We ran revPBE on Cd12Ge17B8O58 in P-4 and found that its cell volume per atom is 11.8 Å³ per atom. As measured, it has a volume of 11.02 Å³/atom (293 K, diffraction).
We ran r²SCAN+D3 on Na2W2O7 in Cmce, #64 and found that its cell volume per atom is 14.1 Å³ per atom. When it is measured, the volume is 14.36 Å³/atom (diffraction).
When CdI2-type TiCl2 is calculated with r²SCAN+rVV10, the cell volume per atom is 21.7 Å³ per atom.
We ran LDA on Ni3Sn4 in C2/m, #12 and found that its cell volume per atom is 17.0 Å³ per atom. Experimentally, Ni3Sn4 (C2/m) has a volume of 17.86 Å³/atom (diffraction).
When rock-salt EuS in Fm-3m, #225 is calculated with revPBE, the cell volume per atom is 26.0 Å³ per atom. Experimentally, it has a volume of 26.58 Å³/atom (diffraction).
We ran MS2 on TiBr2 in P-3m1 and found that its cell volume per atom is 28.7 Å³ per atom.
We ran r²SCAN-L on Bi6Cu3S10I in Pnma and found that its cell volume per atom is 24.3 Å³ per atom. Experiment gives it a volume of 23.98 Å³/atom (296 K, diffraction).
When Na3As-type Na3Sb is calculated with r2SCAN, the cell volume per atom is 29.0 Å³ per atom. In the lab, it shows a volume of 29.48 Å³/atom (diffraction).
We ran PET-OMATPES (a learned potential that was trained on r²SCAN), at its own relaxed structure and not DFT's on beta-K2SO4-type Ba2SiO4 and found that its cell volume per atom is 15.9 Å³ per atom. Experiment gives it a volume of 15.84 Å³/atom (diffraction).
We ran vdW-DF3-opt2 on mullite-type Bi2Fe4O9 and found that its cell volume per atom is 13.5 Å³ per atom. Experimentally, it has a volume of 13.34 Å³/atom (diffraction).
We ran MS2 on CrC6O6 in Pnma, #62 and found that its cell volume per atom is 16.8 Å³ per atom. When it is measured, the volume is 15.90 Å³/atom (diffraction).
When Ni3Sn-type Sc3In is calculated with BLYP, the cell volume per atom is 23.9 Å³ per atom. Experimentally, Sc3In (P63/mmc) has a volume of 23.13 Å³/atom (diffraction).
We ran RPBE on half-Heusler MnIrSn and found that its cell volume per atom is 19.9 Å³ per atom. Experimentally, it has a volume of 19.69 Å³/atom (diffraction).
When C14 TiMn2 is calculated with PBEsol, the cell volume per atom is 12.2 Å³ per atom. In experiments on TiMn2 (P63/mmc), the volume is 13.38 Å³/atom (diffraction).
When defect chalcopyrite ZnIn2Te4 is calculated with optB86b-vdW, the cell volume per atom is 33.7 Å³ per atom.
We ran r²SCAN+rVV10 on HoVO4 in I41/amd, #141 and found that its cell volume per atom is 13.0 Å³ per atom. In the lab, it shows a volume of 13.30 Å³/atom (diffraction).